{"compound": "PbSeO4 (lead selenate)", "space_group": "P21/c", "system": "neutral oxygen vacancy (V_{O}) (site 3 of 4), 24 atoms/cell", "method": "DFT-r2SCAN", "calculated largest gap near EF [eV]": 3.393, "calculated occupied-unoccupied gap [eV]": 3.393, "measured": "undoped PbSeO4 (P21/c): band gap 4.3 eV (powder, diffuse reflectance)"}
{"compound": "magnesium cadmium zinc telluride (Mg2CdZnTe4)", "space_group": "Amm2", "method": "DSH", "calculated largest gap near EF [eV]": 2.764, "calculated occupied-unoccupied gap [eV]": 2.764}
{"compound": "lutetium copper oxide (LuCuO2)", "space_group": "R-3m", "system": "zirconium-for-lutetium substitution (Zr_{Lu}), 1 of 7 replaced", "method": "RS-DDH", "calculated largest gap near EF [eV]": 2.816, "calculated occupied-unoccupied gap [eV]": 1.118, "net μ_spin per cell [μ_B]": 1, "max. atomic spin moment ms [μ_B]": 0.359}
{"compound": "MgO", "space_group": "Fm-3m", "method": "DD-r2SCANH", "calculated largest gap near EF [eV]": 8.622, "calculated occupied-unoccupied gap [eV]": 8.622, "measured": "band gap 7.8 eV (magnesia)"}
{"compound": "AsI6KNa2", "space_group": "R3", "system": "antimony-for-arsenic substitution (Sb_{As}), 1 of 4 replaced", "method": "DFT-r2SCAN", "calculated largest gap near EF [eV]": 2.663, "calculated occupied-unoccupied gap [eV]": 2.663}
{"compound": "SrCaSn2Te4", "space_group": "P2/m", "method": "r2SCAN0", "calculated largest gap near EF [eV]": 2.413, "calculated occupied-unoccupied gap [eV]": 2.413}
{"compound": "calcium lead sulfide (CaPb4S5)", "space_group": "I4/m", "system": "antimony-for-lead substitution (Sb_{Pb}), 1 of 12 replaced", "method": "DFT-PBEsol", "calculated largest gap near EF [eV]": 0.821, "calculated occupied-unoccupied gap [eV]": 0.000}
{"compound": "C3FLa2NaO9", "space_group": "P-6m2", "system": "sulfur-for-oxygen substitution (S_{O}) (3-fold site), 1 of 27 replaced", "method": "DFT-PBEsol", "remark": "doubtful: the cell isn't fully relaxed", "calculated largest gap near EF [eV]": 3.379, "calculated occupied-unoccupied gap [eV]": 3.379}
{"compound": "Al3As5B2", "space_group": "I-4m2", "system": "germanium-for-boron substitution (Ge_{B}), 1 of 10 replaced", "method": "DFT-HSE06", "calculated largest gap near EF [eV]": 0.977, "calculated occupied-unoccupied gap [eV]": 0.000}
{"compound": "potassium thallium bromide (KTl4Br5)", "space_group": "Immm", "method": "DFT-HSE06", "calculated largest gap near EF [eV]": 3.237, "calculated occupied-unoccupied gap [eV]": 3.237}
{"compound": "KTaO3", "space_group": "Cmmm", "system": "neutral Ta vacancy, 40-atom cell", "method": "DFT-HSE06", "remark": "doubtful", "calculated largest gap near EF [eV]": 2.895, "measured": "undoped KTaO3 (perovskite): band gap 3.5 eV (indirect)"}
{"compound": "PtS2SnTe2", "space_group": "Pm", "method": "HSE12", "calculated largest gap near EF [eV]": 0.741, "calculated occupied-unoccupied gap [eV]": 0.741}
{"compound": "AlB5N6", "space_group": "C2", "method": "DFT (LDA)", "calculated largest gap near EF [eV]": 3.616, "calculated occupied-unoccupied gap [eV]": 3.616}
{"compound": "M-type LuTaO4", "space_group": "C2/c", "system": "P substituting for O (4-fold site), 3.12% P", "method": "DFT-r2SCAN", "calculated largest gap near EF [eV]": 1.689, "calculated occupied-unoccupied gap [eV]": 1.005}
{"compound": "ZnSiO3 (zinc metasilicate)", "space_group": "Ibam", "system": "vanadium-for-zinc substitution, 1 of 8 replaced", "method": "DFT-HSE06", "remark": "doubtful", "calculated largest gap near EF [eV]": 3.007}
{"compound": "magnesium cadmium zinc sulfide (MgCd2Zn3S6)", "space_group": "P3m1", "system": "selenium-for-sulfur substitution (Se_{S}) (site 3 of 6), 1 of 24 replaced", "method": "DD-RSH-CAM", "calculated largest gap near EF [eV]": 2.953, "calculated occupied-unoccupied gap [eV]": 2.953}
{"compound": "indium gallium aluminum nitride (In6GaAlN8)", "space_group": "Pm", "method": "DD-PBE0", "calculated largest gap near EF [eV]": 0.993, "calculated occupied-unoccupied gap [eV]": 0.993}
{"compound": "MgV2O6", "space_group": "C2/m", "system": "Br substituting for O (2-fold site), 1 in 36", "method": "DFT-PBEsol", "remark": "doubtful: this method may have relaxed the cell to another structure than the given one", "calculated largest gap near EF [eV]": 1.978, "calculated occupied-unoccupied gap [eV]": 0.347}
{"compound": "Y3Ag3SnSe8", "space_group": "R-3m", "method": "DFT-HSE06", "calculated largest gap near EF [eV]": 0.698, "calculated occupied-unoccupied gap [eV]": 0.478}
{"compound": "calcium metagermanate perovskite", "space_group": "Pnma", "method": "TASK", "calculated largest gap near EF [eV]": 3.615, "calculated occupied-unoccupied gap [eV]": 3.615}
{"compound": "BiCaIO2", "space_group": "I4mm", "system": "indium-for-calcium substitution (In_{Ca}), 1 of 5 replaced", "method": "DD-r2SCANH", "calculated largest gap near EF [eV]": 1.573, "calculated occupied-unoccupied gap [eV]": 1.501, "net μ_spin per cell [μ_B]": 1, "max. atomic spin moment ms [μ_B]": 0.408}
{"compound": "AsGa4NP2", "space_group": "Cm", "system": "selenium-for-phosphorus substitution (Se_{P}) (site 2 of 2), 1 of 8 replaced", "method": "DFT-HSE06", "calculated largest gap near EF [eV]": 0.226, "calculated occupied-unoccupied gap [eV]": 0.000}
{"compound": "wurtsalt N2ZnZr", "system": "silicon-for-nitrogen substitution (Si_{N}) (6-fold site), 1 of 18 replaced", "method": "DFT-PBEsol", "remark": "doubtful", "calculated largest gap near EF [eV]": 0.813}
{"compound": "calcium indium aluminum sulfide (CaInAlS4)", "space_group": "Cmcm", "system": "neutral antisite calcium on the indium sublattice (Ca_{In}), 28 atoms/cell", "method": "DFT-HSE06", "calculated largest gap near EF [eV]": 2.123, "calculated occupied-unoccupied gap [eV]": 0.000}
{"compound": "RbCuCl3 (rubidium copper trichloride)", "space_group": "C2/c", "system": "neutral rubidium vacancy (V_{Rb}), 40 atoms/cell", "method": "DFT-HSE06", "remark": "doubtful: the moment doesn't fit the electron count, so bands are partly filled on this k-mesh", "calculated largest gap near EF [eV]": 0.958, "calculated occupied-unoccupied gap [eV]": 0.000, "net μ_spin per cell [μ_B]": 7.456, "max. atomic spin moment ms [μ_B]": 0.692}
{"compound": "MgCd2S3", "space_group": "P3m1", "method": "DD-r2SCANH", "calculated largest gap near EF [eV]": 3.087, "calculated occupied-unoccupied gap [eV]": 3.087}
{"compound": "ZnInAlTe4", "space_group": "I-4", "system": "Ga substituting for Al, 1 in 5", "method": "DFT-HSE06", "calculated largest gap near EF [eV]": 1.918, "calculated occupied-unoccupied gap [eV]": 1.918}
{"compound": "delafossite CuO2Sc", "space_group": "R-3m", "system": "aluminum-for-copper substitution (Al_{Cu}), 1 of 7 replaced", "method": "DD-r2SCANH", "calculated largest gap near EF [eV]": 2.093, "calculated occupied-unoccupied gap [eV]": 2.093, "measured": "undoped CuO2Sc (3-layer polytype, R-3m): optical gap 3.88 eV (powder, UV-vis absorption spectra)"}
{"compound": "CrPS4", "space_group": "C2/m", "system": "As substituting for P, 1 in 6", "method": "DFT-HSE06", "calculated largest gap near EF [eV]": 2.009, "calculated occupied-unoccupied gap [eV]": 2.009, "net μ_spin per cell [μ_B]": 18, "max. atomic spin moment ms [μ_B]": 3.014, "measured": "undoped CrPS4 (C2/m): optical gap 1.4 eV (optical absorption edge)"}
{"compound": "alpha-bismuth(III) selenide", "system": "carbon-for-selenium substitution (C_{Se}) (3-fold site), C doping level: 16.7%", "method": "N12-SX", "calculated largest gap near EF [eV]": 0.357, "calculated occupied-unoccupied gap [eV]": 0.191, "measured": "undoped Bi2Se3 (R-3m): band gap 0.3 eV (298 K)"}
{"compound": "indium aluminum phosphide (In3Al2P5)", "space_group": "Cm", "system": "tin-for-aluminum substitution (Sn_{Al}) (site 1 of 2), 1 of 6 replaced", "method": "DFT-HSE06", "remark": "doubtful: the k-mesh, or the interpolation on it, may be too coarse", "calculated largest gap near EF [eV]": 0.869, "net μ_spin per cell [μ_B]": 1, "max. atomic spin moment ms [μ_B]": 0.160, "measured": "In3Al2P5 (alloy, P63mc): band gap 2.23 eV (nanostructure, 300 K, photoluminescence)"}
{"compound": "rhombohedral barium bismuthate", "space_group": "R-3", "system": "selenium-for-oxygen substitution (Se_{O}), 1 of 18 replaced", "method": "r2SCAN+D3(BJ)", "calculated largest gap near EF [eV]": 0.395, "calculated occupied-unoccupied gap [eV]": 0.395}